| Formula | Symmetry | expt. | Method | Computed band gap [eV] |
|---|---|---|---|---|
| orthorhombic Al1 Ba6 In5 K6 P12 | P2_12_12 | - | DFT-HSE06 | 1.7 |
| tetragonal Hf1 N4 Si1 Ti1 | P4_122 | - | DFT-HSE06 | 0.2 |
| orthorhombic Ba2 Si1 | Pnma | - | DFT-PBEsol | 0.0 |
| cubic In1 N1 | Pm-3n | In1 N1 (wurtzite, P63mc): band gap = 0.67 eV (300 K) | G0W0 with spin-orbit coupling | 0.7 |
| monoclinic Ca2 Ge3 O8 | C2/m | - | HSEsol | 5.2 |
| rhombohedral Mn1 O12 W6 | R-3 | - | DFT-HSE06 | 1.9 |
| triclinic As3 O15 Ta2 V1 | P-1 | - | DFT-HSE06 | 3.5 |
| Co3SeS5 | P21 | - | DFT-r2SCAN | 0.0 |
| tetragonal Ge4 Mn5 O18 | P-42_1m | - | DFT-HSE06 | 1.9 |
| triclinic Gd1 Ge6 In11 Se1 Te35 | P1 | - | DFT-HSE06 | 1.3 |
| monoclinic Cs1 Cu1 Hf1 Se3 | P2_1/m | Cs1 Cu1 Hf1 Se3 (Cmcm): band gap = 1.2 eV (powder, diffuse reflectance) | DFT-HSE06 | 1.3 |
| rhombohedral N1 Na1 Sn1 | R3m | - | HSE06+D3 | 2.1 |